DFT results

compound  symmetry  theory  bulk modulus [GPa]  measured
α-WB  I41/amd  DFT (PBEsol)  362  bulk modulus = 381 GPa (powder, radial X-ray diffraction in a diamond anvil cell to 36 GPa)
GaSe2  P-1, triclinic  r²SCAN+D4  22  -